Computed values

Crystal; Space group; Functional; Result; measured
YScInN3; Cmmm; PET-OMAD-S (machine-learned potential); "shear modulus (Hill average) 109.1 GPa; Young's modulus (Hill average) 268.5 GPa; highest zone-centre vibration of the computed cell 572.2 cm⁻¹; energy relative to the I4mm order 12.17 meV/atom"; -
magnesium germanium nitride (MgGeN2); R3m; PBEsol+D3(BJ); "shear modulus (Hill average) 66.52 GPa; Young's modulus (Hill average) 172.0 GPa; elastic constant C11 256.1 GPa; elastic constant C12 95.40 GPa; elastic constant C13 59.68 GPa; elastic constant C33 304.3 GPa"; -
t-hafnium oxide; -; PET-OMat-S+D3(BJ) (machine-learned potential); "shear modulus (Hill average) 71.79 GPa; Young's modulus (Hill average) 190.9 GPa; elastic constant C11 380.8 GPa; elastic constant C12 228.7 GPa; elastic constant C13 57.53 GPa; elastic constant C33 297.3 GPa"; "HfO2 (P21/c): shear modulus = 109.2 GPa (powder, sonic resonance at room temperature); HfO2 (monoclinic, P21/c): Young's modulus = 240 GPa (298 K)"
Mg3ZnO4; Pm-3m; DFT-PBEsol; "shear modulus (Hill average) 111.5 GPa; Young's modulus (Hill average) 273.8 GPa; energy relative to the P4/mmm structure -2.48 meV/atom; Poisson's ratio (Hill average) 0.228; longitudinal speed of sound in a polycrystal 8.438 km/s"; -